DFT results

Cs2O (R-3m, #166), (11-20) facet, 6.4-Å-thick slab / DFT-PBE / EA 1.62 eV [observed: Cs2O (R-3m): electron affinity 0.6 eV]
phenacite-type Ge3N4 / DFT-PBE / ΔHf 0.00 eV/atom [observed: Ge3N4 (phase not stated): formation enthalpy -65.3 kJ/mol (298 K)]
Heusler LiPd2Ge (Fm-3m, #225), (110) facet, 8.5-Å-thick slab / DFT-PBEsol / E_vac − EF 4.29 eV
BaNCSCl (P2_1/m, #11), (010) facet, 9.2-Å-thick slab / PBE0@PBE / EA 0.81 eV
Nb2SC MAX phase (P63/mmc) / DFT-PBE (remark: doubtful: it includes the strain energy of another functional's geometry) / ΔHf -0.87 eV/atom
6R-CaGe2 (R-3m, #166) / DFT (r2SCAN) / a-axis lattice constant 4.004 angstrom / lattice constant c 30.37 angstrom [observed: a = 3.99, c = 30.645 Å (6-layer polytype, powder, X-ray diffraction)]
CdMgW2O8 (P2, #3) / DFT-PBE / atomic volume 12.1 A^3/atom
1T-SnSe2, two-dimensional crystal, 1L nanosheet / r2SCAN+D3(BJ) / ⟨dNN⟩ 2.712 angstrom / thickness between the outermost atoms 3.155 angstrom / a-axis lattice constant 3.820 angstrom
Y2Sc5N7 (C2/m, #12) / DFT-PBEsol / atomic volume 12.0 A^3/atom
CoPt3Ni2 (P4/mmm, #123) / DFT-PBEsol / magnetic moment per atom 0.70 μ_B/atom
Pt2GeCO2 (Pc), (010) surface, 10.8 Å film / DFT-PBEsol / ⟨dNN⟩ 1.657 angstrom / film thickness (nucleus to nucleus) 13.22 angstrom / closest atom–atom distance 1.193 angstrom
BaAgAs (P6_3/mmc, #194), (11-20) facet, 9.0-Å-thick slab / DFT-PBE (remark: doubtful: it includes the strain energy of another functional's geometry) / surface formation energy 0.67 J m⁻²
Hf3ZrO8 (Pmm2), neutral Hf vacancy (site 1 of 2), 24-atom cell, from the pure elements / DFT-PBE / energy of formation 16.37 eV
ScInAl2O6 (R3, #146), neutral V_In center, simulation box of 40 atoms / DFT (r2SCAN) / net spin magnetization integrated over the cell 3 Bohr magnetons / largest on-site spin moment 0.625 Bohr magnetons
MnFeO2 (I4_1/amd, #141), (001) facet, 4.5-Å-thick slab / DFT-PBE / DOS near EF (about ±0.2 eV) 0.507 states/eV per atom / spin polarization around the Fermi energy -64.89 % / largest on-site spin moment 4.102 Bohr magnetons
gamma-brass (Cu5Zn8), neutral V_Zn center (12-fold site), simulation box of 26 atoms / DFT-PBE (remark: doubtful: the average over energy may be far from the value at the Fermi level itself, and can even change the other way) / DOS near EF (about ±0.4 eV) 0.262 states/eV per atom